Simulation summary

Formula & Space group & Case & Method & Remark & Result & experiment \\
\hline
wurtz-stannite Ag$_2$CdSiS$_4$ & - & +1.6% (010) biaxial strain & r2SCAN & without LO-TO splitting & highest-frequency Γ mode without LO–TO splitting 514 cm⁻¹ & - \\
rock-salt ScN & - & - & AM05 & - & V/N 11.2 Å^3/atom & volume 10.94 Å³/atom (diffraction) \\
ordered Sc$_{0.25}$In$_{0.25}$Al$_{0.5}$N & Cm & - & LAK & - & harmonic mean of the directional hole effective masses 0.673 m_0 & - \\
LiZrPdGa & F-43m & - & SOGGA & without LO-TO splitting & highest-frequency Γ mode without LO–TO splitting 406 cm⁻¹ & - \\
RuZnGaAl & F-43m & - & r2SCAN+D3(BJ)-ATM & - & enthalpy of formation -0.13 eV/atom & - \\
PtPb$_2$ & Fm-3m & - & HSE06 & - & V/N 25.5 Å^3/atom & - \\
AgAl$_4$ & C2/m & - & optPBE-vdW & - & DOS within ~0.2 eV of E$_F$ 0.359 states/eV per atom & - \\
ZrTiNbN3 & Imm2 & - & LDA & - & DOS within ~0.2 eV of E$_F$ 0.392 states/eV per atom & - \\
LaIr$_2$GeSi & I4mm & - & r2SCAN & - & room-temperature resistivity 17.3 uOhm cm & - \\
cubic perovskite SrFeO3 & Pm-3m & +1.5% uniaxial strain along [001] & PBEsol & - & V/N 10.9 Å^3/atom & - \\
CaPd7 & Fm-3m & - & GFN1-xTB (tight binding) & without LO-TO splitting & highest-frequency Γ mode without LO–TO splitting 305 cm⁻¹ & - \\
Be2Hg2STe3 & Pmm2 & -3% biaxial strain in the (001) plane, other dimensions held & r2SCAN & - & ΔE vs. the undeformed cell 18.22 meV per atom; average of the two in-plane principal stresses (tension taken as positive) -3.963 GPa & - \\
ordered ZnGe$_{0.5}$Si$_{0.5}$N$_2$ & I-42m & - & r2SCAN & - & crystal density 5.573 g cm⁻³; mean distance to the closest neighbouring atom 1.839 Å; lattice constant a 4.309 Å; lattice constant c 9.227 Å; ⟨d⟩ from the N site to its 4 NNs 1.916 Å & - \\
Li$_2$HgGeS$_2$Se$_2$ & C2 & - & HSE06 & doubtful: it includes the strain energy of another functional's geometry & enthalpy of formation -0.79 eV/atom & - \\
Hf$_5$C & R-3m & - & r2SCAN+SOC & - & DOS within ~0.2 eV of E$_F$ 0.883 states/eV per atom & - \\
ordered Mg$_{0.25}$Hg$_{0.75}$S & P-4m2 & - & r2SCAN & - & V/N 25.1 Å^3/atom & - \\
BeZn$_2$Te$_3$ & P3m1 & at a pressure of 1 GPa & GW (G₀W₀@HSE06) & - & computed E$_g$ 3.06 eV & - \\
ZrSn$_2$S$_4$Se$_2$ & Cm & -0.75% (010) biaxial strain & HSE06+D3(BJ) & - & computed smallest direct gap 1.565 eV; ΔE vs. the undeformed cell 0.712 meV per atom; average of the two in-plane principal stresses (tension taken as positive) -0.681 GPa & - \\
CaIrCuSi$_2$ & I-4m2 & - & PBEsol & without LO-TO splitting & highest-frequency Γ mode without LO–TO splitting 415 cm⁻¹ & - \\
ScBrI$_2$ & C2/m & at a pressure of 6 GPa & rVV10 & - & lowest zone-centre optic mode frequency (negative when imaginary) 44.34 cm⁻¹ & - \\
MgMnCo2 & P4/mmm & -2.25% biaxial strain in the (001) plane & r2SCAN+rVV10 & - & DOS within ~0.2 eV of E$_F$ 0.757 states/eV per atom; average Fermi velocity 2.608 10⁵ m/s; DOS spin polarization near E$_F$ 10.63 %; largest local magnetic moment (spin contribution) 2.493 μB; ΔE vs. the undeformed cell 9.218 meV per atom; average of the two in-plane principal stresses (tension taken as positive) -5.439 GPa & - \\
LiPt$_2$Au$_9$ & P-3m1 & - & TM & - & DOS within ~0.4 eV of E$_F$ 0.336 states/eV per atom & - \\
CuSnBi & P6$_3$mc & at a pressure of 1 GPa & r2SCAN-L & - & DOS within ~0.2 eV of E$_F$ 0.417 states/eV per atom & - \\
ordered Mg$_{0.5}$Zn$_{0.5}$S & R3m & (0001)-plane biaxial strain: -4.5%, cell clamped out of plane & PBEsol & - & ΔE vs. the undeformed cell 47.23 meV per atom; average of the two in-plane principal stresses (tension taken as positive) -8.440 GPa & - \\